First-principles data

We ran EAM (force field) on CoCuNi (space group P3m1) and found that its volume is 11 Å³/atom.
When Ni4SiGe3 (space group Pm) is calculated with DFT-r2SCAN, the volume is 13 Å³/atom.
When GeSi5N8 (space group R-3m) is calculated with PET-OMat-S+D3(BJ) (machine-learned potential), the volume is 9 Å³/atom.
We ran DFT-r2SCAN on zinc-blende GaAs (space group F-43m) and found that its volume is 23 Å³/atom. Experimentally, it has a volume of 22.59 Å³/atom (diffraction).
When Be2TaScSn2 (space group P-3m1) (at 4 gigapascals) is calculated with AM05, the volume is 16 Å³/atom.
We ran DFT-r2SCAN on B2 CoAl (space group Pm-3m) (+1% biaxial strain in the (110) plane) and found that its volume is 11 Å³/atom.
When 1T-PtSe2 (space group P-3m1) (-2% biaxial strain in the (0001) plane) is calculated with PBE+D3(BJ), the volume is 20 Å³/atom. Experimentally, unstrained PtSe2 (P-3m1) has a volume of 20.18 Å³/atom (diffraction).
When SiC (space group Imm2) is calculated with Tersoff (force field), the volume is 11 Å³/atom. Experimentally, SiC (R3m) has a volume of 10.35 Å³/atom (diffraction).
We ran WC on TiMo4 (space group Fmmm) and found that its volume is 16 Å³/atom.
We ran rigid-ion Morse (force field) on SnGeO4 (space group Pmn2_1) (-0.8% isotropic strain within the (001) plane) and found that its volume is 11 Å³/atom.
When β-cristobalite SiO2 (space group I-42d) (+1% biaxial strain in the (001) plane) is calculated with PW91, the volume is 16 Å³/atom. Experiment gives unstrained SiO2 (P3221) a volume of 12.58 Å³/atom (298 K, diffraction).
When PbAl2HfO6 (space group I-42m) is calculated with PET-MAD-S 1.6 (machine-learned potential), the volume is 10 Å³/atom.